Simulation summary

1. LuScO3 (space group P3m1): DFT (PBEsol) volume 11.8 A^3/atom
2. Pt: DFT (PBEsol) volume 15.1 A^3/atom [measured: volume 15.09 Å³/atom (diffraction)]
3. In$_{2}$SbAs (space group P$\bar{4}$m2), -1.5% [001] uniaxial strain: DFT (PBE) volume 32.8 A^3/atom
4. Mn$_{2}$SSe (space group C2/m): DFT (PBEsol) volume 17.2 A^3/atom